V5Nb (No. 65), -1.5% (001) biaxial strain; DFT-HSE06; D(E) averaged from about 0.2 eV below to about 0.2 eV above E_F 1.189 states/eV per atom; strain energy E_s 5.319 meV/atom; direction-averaged in-plane stress σ_ip (positive for tension) -4.213 GPa
Al5Ag3PtIr (No. 99); DFT (LDA); D(E) averaged from about 0.2 eV below to about 0.2 eV above E_F 0.305 states/eV per atom
InCa2 (No. 63); PBEsol+D3(BJ) (remark: doubtful: the cell's symmetry or starting geometry may have kept it from a lower structure); D(E) averaged from about 0.2 eV below to about 0.2 eV above E_F 0.763 states/eV per atom
NiMnSi (No. 194), P = 1.5 GPa; DFT-PBEsol; D(E) averaged from about 0.2 eV below to about 0.2 eV above E_F 0.610 states/eV per atom; spin polarization around the Fermi energy -9.11 %; largest local spin magnetic moment μ_spin 2.243 μ_B; MCA energy (positive for easy-axis anisotropy) -0.001 meV/atom; K_MCA (> 0 for an easy axis) -0.012 MJ/m³; element-resolved orbital moment for the most magnetic element 0.011 μ_B
L12 Fe3Ge, -2% strain applied along the [001] axis; DFT-PBEsol; D(E) averaged from about 0.2 eV below to about 0.2 eV above E_F 0.776 states/eV per atom; mean Fermi speed 2.353 10⁵ m/s; spin polarization around the Fermi energy -65.24 %; largest local spin magnetic moment μ_spin 2.179 μ_B; MCA energy (positive for easy-axis anisotropy) -0.043 meV/atom; K_MCA (> 0 for an easy axis) -0.600 MJ/m³; vs experiment: unstrained Fe3Ge (Pm-3m): ordered moment = 2.2 μB (for Fe, magnetization and Mossbauer spectroscopy)
Sn2CuTe3 (No. 71), lattice fixed to that of AgSn2Te3; DFT (LDA); D(E) averaged from about 0.2 eV below to about 0.2 eV above E_F 0.482 states/eV per atom
Cr2MoTaC2 (No. 6); DFT-PBEsol; D(E) averaged from about 0.2 eV below to about 0.2 eV above E_F 0.745 states/eV per atom; G_VRH 149.2 GPa; Young's modulus (Voigt–Reuss–Hill average) 382.3 GPa; ν_VRH 0.281; longitudinal wave velocity of the polycrystalline aggregate 7.017 km s⁻¹; isotropic aggregate V_S 3.873 km s⁻¹
In2AlGa3Hg2 (No. 71); DFT (LDA); D(E) averaged from about 0.2 eV below to about 0.2 eV above E_F 0.351 states/eV per atom
Al5CuAgPt (No. 156); DFT-r2SCAN; D(E) averaged from about 0.2 eV below to about 0.2 eV above E_F 0.234 states/eV per atom
beta1-AlCu3, -0.75% (110) biaxial strain; DFT (LDA); D(E) averaged from about 0.2 eV below to about 0.2 eV above E_F 0.262 states/eV per atom; mean Fermi speed 11.92 10⁵ m/s
GaPtMo (No. 65), -1% strain applied along the [100] axis; DFT-r2SCAN; D(E) averaged from about 0.2 eV below to about 0.2 eV above E_F 0.508 states/eV per atom; strain energy E_s 0.226 meV/atom; uniaxial stress (tension positive) -0.514 GPa
Mo7Ta (No. 123), -2.4% strain applied along the [110] axis; DFT-r2SCAN (remark: doubtful); D(E) averaged from about 0.2 eV below to about 0.2 eV above E_F 0.462 states/eV per atom
GaTiBr6 (No. 148); GAM; D(E) averaged from about 0.2 eV below to about 0.2 eV above E_F 0.359 states/eV per atom
Al4Co2RhRu (No. 139), under biaxial strain of +1.5% in the (001) plane, other dimensions fixed; optB88-vdW; D(E) averaged from about 0.2 eV below to about 0.2 eV above E_F 0.300 states/eV per atom
Fe2PtPdNi4 (P4/mmm); DFT-r2SCAN; D(E) averaged from about 0.2 eV below to about 0.2 eV above E_F 0.565 states/eV per atom; spin polarization around the Fermi energy -54.22 %; largest local spin magnetic moment μ_spin 3.382 μ_B; element-resolved orbital moment for the most magnetic element 0.067 μ_B
NiMoV2 (No. 123), P = 1.5 GPa; HSE12s; D(E) averaged from about 0.2 eV below to about 0.2 eV above E_F 0.841 states/eV per atom